PBEsol gives MgPtP (space group P6̄m2) (remark: without LO-TO splitting) a highest zone-center phonon of 361 cm⁻¹.
r²SCAN gives MgH₄O₂Br₂ (space group C2/m) (lattice parameters set to MgH₄O₂I₂ values) (remark: without LO-TO splitting) a highest zone-center phonon of 3704 cm⁻¹.
PBEsol gives Na3As-type Li₃P (under 6 GPa pressure) (remark: without LO-TO splitting) a highest zone-center phonon of 556 cm⁻¹.
As measured, ZnGeP2 (I-42d) has a highest zone-centre phonon of 399 cm⁻¹ (optical phonon spectroscopy). r²SCAN gives chalcopyrite ZnGeP₂ (remark: without LO-TO splitting) a highest zone-center phonon of 394 cm⁻¹.
HSE06 predicts that Ru₂Al₃ (space group I4/mmm) (under +1.12% shear between [100] and [001]) (remark: without LO-TO splitting) has a highest zone-center phonon of 422 cm⁻¹.
r²SCAN predicts that Cu₅InF₈ (space group I4̄) (remark: without LO-TO splitting) has a highest zone-center phonon of 470 cm⁻¹.
As measured, unstrained PbTe (rock salt, Fm-3m) has a highest zone-centre phonon of 18 cm⁻¹ (5 K, optical spectroscopy). r²SCAN gives rock-salt PbTe (under uniaxial strain of +3.6% in the [111] direction) (remark: without LO-TO splitting) a highest zone-center phonon of 21 cm⁻¹.
EAM (force field) gives Ta₂W₄Mo (space group R3̄m) (under uniaxial strain of +1.6% in the [0001] direction) (remark: without LO-TO splitting) a highest zone-center phonon of 217 cm⁻¹.
PBEsol predicts that NaGaGeSeS₃ (space group P1) (remark: without LO-TO splitting) has a highest zone-center phonon of 387 cm⁻¹.
BLYP predicts that Mn₂P (space group I4/mcm) (remark: without LO-TO splitting) has a highest zone-center phonon of 435 cm⁻¹.
PBEsol predicts that Mo₂Co₂PtNi (space group P4/mmm) (remark: without LO-TO splitting) has a highest zone-center phonon of 279 cm⁻¹.
PET-MAD-S 1.6 (machine-learned potential) predicts that RaAgSF (space group P4/nmm) (remark: without LO-TO splitting) has a highest zone-center phonon of 270 cm⁻¹.
HSE06 gives In₃Al₃Sb₂As₄ (space group P3m1) (remark: without LO-TO splitting) a highest zone-center phonon of 372 cm⁻¹.
PBEsol predicts that CaMg₂P₂ (space group P3̄m1) (remark: without LO-TO splitting) has a highest zone-center phonon of 327 cm⁻¹.
r²SCAN gives Sn6SiC (space group P3m1) (remark: without LO-TO splitting) a highest zone-center phonon of 532 cm⁻¹.
r²SCAN+D3(BJ) gives ZrTaSnTe6 (space group P3m1) (remark: without LO-TO splitting) a highest zone-center phonon of 227 cm⁻¹.
LDA gives Ru₂AlSi (space group Fm3̄m) (remark: without LO-TO splitting) a highest zone-center phonon of 360 cm⁻¹.
PET-MAD-S 1.6 (machine-learned potential) gives Mo2P3 (space group P-6m2) (remark: without LO-TO splitting) a highest zone-center phonon of 549 cm⁻¹.
PET-OMat-S (machine-learned potential) gives FePt (space group P4/nmm) (remark: without LO-TO splitting) a highest zone-center phonon of 252 cm⁻¹.
r²SCAN predicts that Ti₃Pt₄ (space group I4/mmm) (remark: without LO-TO splitting) has a highest zone-center phonon of 276 cm⁻¹.
LDA gives CsRbK₂OI₂ (space group I4mm) (remark: without LO-TO splitting) a highest zone-center phonon of 277 cm⁻¹.
PET-MAD-S 1.6+D3(BJ) (machine-learned potential) predicts that SrAl₂O₄ (space group Fd3̄m) (remark: without LO-TO splitting) has a highest zone-center phonon of 783 cm⁻¹.
r²SCAN predicts that Al₄NP₃ (space group P3m1) (remark: without LO-TO splitting) has a highest zone-center phonon of 713 cm⁻¹.
r²SCAN gives YHfNbO6 (space group P-31c) (remark: without LO-TO splitting) a highest zone-center phonon of 726 cm⁻¹.
SevenNet-0 (machine-learned potential) predicts that Al₂ZnGeO₆ (space group R3) (remark: without LO-TO splitting) has a highest zone-center phonon of 697 cm⁻¹.
Measurements on CuCNS (R3m) find a highest zone-centre phonon of 2173 cm⁻¹ (3-layer polytype, powder, Raman). PBEsol predicts that 3R beta-CuCNS (space group R3m) (remark: without LO-TO splitting) has a highest zone-center phonon of 2162 cm⁻¹.
PBEsol gives ordered In₀.₇₅Al₀.₂₅As₀.₅P₀.₅ (space group P3m1) (remark: without LO-TO splitting) a highest zone-center phonon of 356 cm⁻¹.
HSE06 gives Rh2Ni2Mg3In (space group Fmmm) (remark: without LO-TO splitting) a highest zone-center phonon of 336 cm⁻¹.
r²SCAN predicts that CoPdCu₂N (space group P4/mmm) (biaxial ε∥ = -4.5%, (001) plane) (remark: doubtful; without LO-TO splitting) has a highest zone-center phonon of 717 cm⁻¹.
HSE06 predicts that K₂LiP (space group R3m) (remark: doubtful: it relaxed to a cell whose proportions differ from the given one's by over 8%; without LO-TO splitting) has a highest zone-center phonon of 306 cm⁻¹.
PBEsol predicts that Zr₆Ti₄AgPd (space group I4/mmm) (remark: without LO-TO splitting) has a highest zone-center phonon of 235 cm⁻¹.
PBEsol predicts that ordered Ga₀.₈Al₀.₂P₀.₈As₀.₂ (space group Imm2) (biaxial ε∥ = +1.6%, (010) plane) (remark: without LO-TO splitting) has a highest zone-center phonon of 438 cm⁻¹.